| Compound | Symmetry | Theory | Volume [Å³ per atom] | experimental value |
|---|---|---|---|---|
| monoclinic SnK2Cl4F2 | C2/m, No. 12 | r2SCAN+rVV10 | 24 | - |
| tetragonal CeCaK2F8 | I-4m2, No. 119 | r²SCAN | 16 | - |
| orthorhombic MgSrGe2 | Pnma, No. 62 | r²SCAN | 24 | - |
| tetragonal AuNi3La2As4 | P-4m2, No. 115 | r²SCAN | 18 | - |
| Sc5Al2Bi2 | Cmce | r²SCAN | 24 | - |
| orthorhombic PuInO4 | Cmmm, No. 65 | r2SCAN+U | 14 | - |
| monoclinic OsSr2LiN4 | P2_1/m, No. 11 | r²SCAN | 15 | - |
| RbAuUSeS2 | Cmcm | r2SCAN+rVV10 | 27 | - |
| trigonal MnYBr | P-3m1, No. 164 | r2SCAN+rVV10 | 25 | - |
| cubic AgSrBaSb | F-43m, No. 216 | r2SCAN+rVV10 | 33 | - |
| monoclinic Bi2Pd8Se | C2/m, No. 12 | r²SCAN | 17 | - |
| Yb5Si3O12S | P63/m | r²SCAN | 13 | volume = 12.64 Å³/atom (diffraction) |
| dirhodium trioxide(II) | - | r²SCAN | 10 | - |
| orthorhombic Co3ErSi2 | Imma, No. 74 | r²SCAN | 13 | - |
| CsGeBr2F | Cm | r2SCAN+rVV10 | 31 | - |
| orthorhombic Au2Cs2GeS4 | Fddd, No. 70 | r2SCAN+rVV10 | 29 | - |